Computed values

compound, space group, case, functional, result, expt.
B2 CoFe, -, -, DFT (r2SCAN), average volume per atom 11.5 Å^3/atom, volume = 11.66 Å³/atom (diffraction)
4H-zinc sulphide, -, -, DFT (PBE), enthalpy of formation -0.82 eV atom⁻¹, "ZnS (zinc blende, F-43m): formation enthalpy = -49.2 kcal/mol (298 K)"
ordered Mg0.5Zn0.5Se, #160, uniaxial strain ε = +3% along [0001], DFT (PBEsol), cell parameter a 4.051 Å; length of lattice vector c 20.74 Å; density 4.184 g/cm3; average nearest-neighbor distance ⟨dNN⟩ 2.489 Å; minimum distance from Mg to its nearest neighbors 2.540 Å; longest Mg–X distance (X = first-shell neighbor) 2.620 Å, -
HfTa3O8, Immm, -, SevenNet-l3i5 (machine-learned potential), frequency of the lowest Γ-point optical mode (negative values denote imaginary frequencies) 60.61 1/cm, -